NaCl-type LiH by r2SCAN+rVV10 → bulk modulus K 37 GPa; vs experiment: bulk modulus = 31.3 GPa (single crystal, 298 K, natural Li isotopes, adiabatic)
Mn2Al3Si3O11(OH)3 in P21/m by optB86b-vdW → bulk modulus K 139 GPa
cubic perovskite TlMnCl3 by r2SCAN meta-GGA → bulk modulus K 39 GPa
hexagonal close-packed Mg by vdW-DF2 → bulk modulus K 32 GPa; vs experiment: bulk modulus = 35.4 GPa (300 K)
Ta4AlC3 MAX phase by HSE06 hybrid DFT → bulk modulus K 254 GPa; vs experiment: bulk modulus = 260 GPa
scheelite-type BaWO4 in I41/a by r2SCAN meta-GGA → bulk modulus K 63 GPa; vs experiment: bulk modulus = 52 GPa (scheelite, 300 K, powder x-ray diffraction under pressure)
Cr in Im-3m by RPBE → bulk modulus K 139 GPa; vs experiment: bulk modulus = 160.2 GPa
SrIn2As2 in P6_3/mmc by rev-vdW-DF2 → bulk modulus K 46 GPa
LiGdF4 in I41/a by vdW-DF2 → bulk modulus K 76 GPa; vs experiment: bulk modulus = 76 GPa (Birch-Murnaghan fit)
filled skutterudite CeFe4P12 in Im-3 by revTPSS → bulk modulus K 171 GPa; vs experiment: bulk modulus = 162 GPa (filled skutterudite, high-pressure X-ray diffraction)
rhombohedral Bi2Te3 in R-3m by OFR2 → bulk modulus K 22 GPa; vs experiment: bulk modulus = 32.5 GPa (alpha, rhombohedral tetradymite)
Li2GeO3 in Cmc2_1 by DFT-LDA → bulk modulus K 81 GPa
NaSi3BO8 in P-1 by rVV10, Reuss's bound, as under hydrostatic pressure → bulk modulus K 72 GPa; vs experiment: bulk modulus = 68.7 GPa (triclinic feldspar, B ordered in T1o, high-pressure powder X-ray diffraction)
CuCrO2 in R-3m by PBE+D3, Reuss's bound, as under hydrostatic pressure → bulk modulus K 134 GPa; vs experiment: bulk modulus = 156.7 GPa (powder, high-pressure X-ray diffraction)
ZrSiS in P4/nmm by optB86b-vdW → bulk modulus K 135 GPa; vs experiment: bulk modulus = 141 GPa (tetragonal PbFCl-type, high-pressure synchrotron XRD)
K2Hg(CN)4 in Fd-3m by BLYP → bulk modulus K 14 GPa
eta-TiNi3 in P6_3/mmc by revTPSS → bulk modulus K 223 GPa
CsCl-type NiAl by PET-OMAD, Reuss's bound at 300 K, on a structure that the potential relaxed and DFT didn't → bulk modulus K 147 GPa; vs experiment: bulk modulus = 166 GPa
CrAs in Pnma by r2SCAN+rVV10 → bulk modulus K 107 GPa
benitoite-type BaTiSi3O9 by r2SCAN+D4 → bulk modulus K 122 GPa; vs experiment: bulk modulus = 117.9 GPa (benitoite, low-pressure hexagonal, single crystal, single-crystal X-ray diffraction compression)
spinel ZnFe2O4 by revPBE+D3 → bulk modulus K 157 GPa; vs experiment: bulk modulus = 180 GPa (spinel, 298 K, isothermal, second-order Birch-Murnaghan fit, high-pressure X-ray diffraction)
elpasolite Cs2AgBiCl6 by vdW-DF-cx → bulk modulus K 29 GPa
cubic ZnTe, geometry optimized at the r²SCAN+rVV10 level by AFQMC, under hydrostatic pressure (remark: in a supercell of 8 atoms, carried to the infinite crystal by the RPA) → bulk modulus K 54 GPa; vs experiment: bulk modulus = 51 GPa (zincblende)
EuTiO3 in Pm-3m by PBE0 → bulk modulus K 197 GPa; vs experiment: bulk modulus = 180.9 GPa (cubic perovskite, powder, 300 K, high-pressure x-ray diffraction)